Simulation summary

| compound | symmetry | case | experimental value | functional | calculated minimum direct energy gap [eV] |
|---|---|---|---|---|---|
| Pb2HfSnO6 | P4/mmm | - | - | revPBE | 2.107 |
| barium zirconium sulfide | P63/mmc | same cell size and shape as BaZrSe3 | unstrained BaZrS3 (orthorhombic perovskite, Pnma): band gap 1.96 eV (single crystal, 80 K, photoluminescence) | HSEsol | 0.991 |